DFT results

Compound, Space group, Case, Method, Remark, Result, measured
HfZrCo2, "Fm-3m, no. 225", -, PBEsol, the magnetic order is undecided, magnetic moment 0.0 μB/atom, -
Na2O, Pnma, -, r2SCAN, -, ρ 2.66 g/cm³; energy relative to competing phases 57 meV per atom; energy of cohesion 2.96 eV atom⁻¹, "Na2O (Fm-3m): density 2.395 g/cm³, cohesive energy 210.3 kcal/mol (experimental atomization energy per formula unit)"
Ti4Nb3Sn, "Im-3m, no. 229", -, PBE, -, incompressibility 133 GPa, -
Rb4TiRuO6, "Amm2, no. 38", -, r²SCAN+U, -, μ_0M_s 0.00 T; E(lowest non-FM order) − E(FM) -14 meV per magnetic atom, -
half-Heusler ZrCoAs, -, -, LDA, -, ρ 7.98 g/cm³, -
Zr5Pb3Te, "P63/mcm, no. 193", -, r2SCAN, -, computed bandgap energy 0.0 eV, -
Cs2RhF5, "P4/mmm, no. 123", -, HSE06, -, computed lowest direct bandgap 2.70 eV, -
Pb(SeO3)2, "P21/c, no. 14", -, HSE06, -, computed lowest direct bandgap 3.01 eV, -
AgHgAsTe3, "Cc, no. 9", "temperature: 300, doping: 20", a constant relaxation time in r²SCAN with spin-orbit coupling, -, thermopower at 300 K for electron doping of 10²⁰ cm⁻³ within the constant scattering time approximation -132 μV/K; thermopower at 300 K for hole doping of 10²⁰ cm⁻³ within the constant scattering time approximation 125 μV/K, -
K5TlP2S, "Imm2, no. 44", -, r2SCAN, -, E_form -0.6 eV atom⁻¹, -
LiAlSi2O6, "P21212, no. 18", -, r2SCAN, -, volume 13 Å³/atom, LiAlSi2O6 (C2/c): volume 9.72 Å³/atom (diffraction)
Na4MoO5, "F-43m, no. 216", -, r2SCAN, -, E_form -1.9 eV atom⁻¹, -
KTl2Au3Te3, "R-3c, no. 167", -, r2SCAN, -, ρ 8.52 g/cm³; energy relative to competing phases 11 meV per atom; energy of cohesion 2.87 eV atom⁻¹; Fermi-level density of states 0.02 per eV per atom, -
Re3SiAs6, "Fmm2, no. 42", -, r²SCAN+rVV10, -, energy relative to competing phases -34 meV per atom, -
orthorhombic LiInS2, -, -, HSE06, -, computed lowest direct bandgap 3.32 eV, "band gap 3.57 eV (orthorhombic, direct)"
La2NiO3F2, "Cccm, no. 66", -, r²SCAN+U, -, E_form -3.4 eV atom⁻¹, -
Mn2FeO4, "Fd-3m, no. 227", -, r2SCAN, -, volume 11 Å³/atom, -
Na2Ca2NCl3, "R-3m, no. 166", -, r2SCAN, -, elastic shear modulus 29.7 GPa; Young's modulus 73 GPa, -
K5AlTe4, "Pmmn, no. 59", -, r²SCAN+rVV10, -, magnetic moment 0.0 μB/atom, -
K2Ti6O12S, C2/m, -, r²SCAN+rVV10, -, Young's modulus 85 GPa, -
Ni2In-type BaH2, -, start: HSE06, derived from G0W0 from HSE06, -, ΔEg (G₀W₀ − HSE06) 1.11 eV, -
CuMgGa4S8, "P1, no. 1", -, PBEsol, -, volume 21 Å³/atom, -
CoCrO3, "R-3, no. 148", -, PBE, -, largest atomic magnetic moment 2.10 μ_B; μ_0M_s 0.00 T; E(lowest non-FM order) − E(FM) -119.6 meV per magnetic atom, -
LaCoSi, "P4/nmm, no. 129", -, r2SCAN, -, ρ 6.18 g/cm³; energy relative to competing phases -68 meV per atom; energy of cohesion 5.08 eV atom⁻¹; Fermi-level density of states 0.27 per eV per atom, -
BiBr3, Pnma, -, r²SCAN+rVV10, -, ρ 5.92 g/cm³; energy relative to competing phases 36 meV per atom; energy of cohesion 2.53 eV atom⁻¹, "BiBr3 (P21/c): density 5720 kg/m³ (298 K), cohesive energy 1.96 eV per atom (heats of formation)"
U2Ti3Si4, "P21/c, no. 14", -, r2SCAN, the magnetic order is undecided, magnetic moment 0.1 μB/atom, -
Na2U3O10, "I4/mmm, no. 139", no spin, r²SCAN+U, -, volume 14 Å³/atom, -
K2NaVO4, "I-4, no. 82", -, r2SCAN, -, magnetic moment 0.0 μB/atom, -
α-ZrNI, "Pmmn, no. 59", -, r2SCAN, -, computed lowest direct bandgap 1.68 eV, -
NH4ReO4, "I41/a, no. 88", -, PBE, -, magnetic moment 0.0 μB/atom, -
tetragonal SrZrO3, "I4/mcm, no. 140", -, r2SCAN, -, ρ 5.41 g/cm³; energy relative to competing phases 10 meV per atom; energy of cohesion 6.78 eV atom⁻¹, "density 5.3 g/cm³ (tetragonal perovskite, 1173 K, theoretical density)"
Ag2BiSbSe4, R-3m, -, r²SCAN+rVV10, -, computed lowest direct bandgap 0.48 eV, -